Computed values

Task: estimate the hybrid DFT (HSE06) result for KAg2PCl6 (R3) (biaxially strained by +2% in the (0001) plane).
Answer: theoretical band gap 3.9 eV

Task: estimate the hybrid DFT (HSE06) result for Mn2FeCoC4 (I-4) (-2.4% uniaxial deformation along [001]).
Answer: theoretical band gap 0.0 eV

Q: What does B3LYP give for Hg2Cd4S3Se3 (P3m1) (biaxially strained by -0.8% in the (0001) plane)?
A: The theoretical band gap is 1.2 eV.

Task: estimate the DFT-PBEsol result for Hg3ZnS2Se2 (P3m1) (+0.5% uniaxial deformation along [1-100]).
Answer: theoretical band gap 0.0 eV

Q: What does HISS give for Sr2InBi5 (Cmmm) (strained +6.75% in shear between [100] and [010]) (remark: doubtful: it relaxed to a cell whose proportions differ from the given one's by over 8%)?
A: The theoretical band gap is 0.0 eV.

Task: estimate the hybrid DFT (HSE06) result for FeCo2Ir2ZnGa2 (P4mm).
Answer: theoretical band gap 0.0 eV

Q: What does hybrid DFT (HSE06) give for ZrTiSe3Te (Cm) (-3% biaxial strain parallel to (100), zero out-of-plane strain)?
A: The theoretical band gap is 0.0 eV.

Task: estimate the DFT-PBEsol result for calcite-type nickelous carbonate (-1% uniaxial deformation along [1-100]) (remark: not the ground state).
Answer: theoretical band gap 0.8 eV

Q: What does HSE06+D3 give for CI2Se4 (Pna21) (at 6 GPa)?
A: The theoretical band gap is 1.9 eV.

Task: estimate the rev-vdW-DF2 result for PdTa2Se6 (C2/m).
Answer: theoretical band gap 0.0 eV
When PdTa2Se6 (C2/m) is measured, the band gap is 0 eV (a metal, no gap).

Task: estimate the hybrid DFT (HSE06) result for L10 VIr (P4/mmm).
Answer: theoretical band gap 0.0 eV

Q: What does DFT (LDA) give for Sc5Co4Ge (P4/mmm) (at the lattice parameters of Sc5Co4Sn)?
A: The theoretical band gap is 0.0 eV.

Task: estimate the hybrid DFT (HSE06) result for CoNiP (P4/nmm) (biaxially strained by +1.5% in the (100) plane).
Answer: theoretical band gap 0.0 eV

Q: What does DFT (r2SCAN) give for RbClF6 (R-3m)?
A: The theoretical band gap is 3.3 eV.

Q: What does hybrid DFT (HSE06) give for ZrPdHg2 (P4/mmm)?
A: The theoretical band gap is 0.0 eV.

Task: estimate the GW (G0W0 from r2SCAN) result for Zn5Se4Te (R3m).
Answer: theoretical band gap 1.7 eV